Q: What does DFT-LDA give for calcium tungsten oxide (I4_1/a) (remark: the highest polar mode's)?
A: The long-wavelength transverse optical (TO) phonon frequency is 792 cm⁻¹.

Q: What does r2SCAN+rVV10, corrected for spin-orbit coupling give for CoSn-type PbRh?
A: The E_f is -0.11 eV atom⁻¹.
When PbRh (P6/mmm) is measured, the formation enthalpy is -33 kJ/mol, or -0.171 eV/atom (high-temperature direct synthesis calorimetry).